Within BLYP, KNCO(11-20) (R3m) (10.4-Å-thick slab) is found to have an ionization potential of 5.22 eV. Within PBEsol, substitutional Pb on the Cu site in K2CuNbS4 (Fddd) (1 out of 4) is found to have a net spin moment of the cell of 1 μB and a largest spin moment on one atom of 0.166 μB. orthorhombic cesium permanganate(001) (7.9-Å-thick slab) was studied in r2SCAN, where its surface energy equals 0.12 J/m². RbLaS2 (R-3m) was studied in GW (G₀W₀@r2SCAN), where its calculated band gap equals 3.83 eV. When RbLaS2 (R-3m) is measured, the band gap is 3.84 eV (doped, band edge in photoluminescence excitation). Within r2SCAN+SOC, PtAu3In2 (C2/m) (remark: doubtful: it includes the strain energy of another functional's geometry) is found to have a formation energy of -0.23 eV per atom. Hf2TiGe2 (P4/mbm) was studied in HSE06, where its calculated band gap equals 0.00 eV. Mo substituting for V in VSiSb (P4/nmm) (1 in 8) was studied in MS1, where its density of states within about 0.4 eV of the Fermi level equals 0.219 states/eV per atom. HfPb5O8 (P-4b2) (long dopant–dopant distance) was studied in HSE06, where its calculated widest gap near the Fermi level equals 2.733 eV, its calculated gap between filled and empty levels equals 2.733 eV and its interaction energy of the pair (negative for attraction) equals -0.031 eV. Within BEEF-vdW, substitutional As on the Sb site (next to 3 Hf and 2 Mo) in HfMoSb4 (Cm) (1 out of 32) (remark: doubtful: it includes the strain energy of another functional's geometry) is found to have a substitution energy of -0.20 eV. Zr2IrZn (P21/m) was studied in MACE-MPA-0 (machine-learned potential) (remark: without LO-TO splitting), where its highest zone-center phonon frequency equals 193 cm⁻¹. Within r2SCAN, substitutional Sc on the Fe site in cubic perovskite strontium ferrate(IV) (1 out of 7) (remark: doubtful) is found to have a spin polarisation near the Fermi level of 39.29 %. Within r2SCAN, Sc3IrGa2Al3(10-10) (P-62m) (17.2-Å-thick slab) is found to have a surface energy of 1.76 J/m².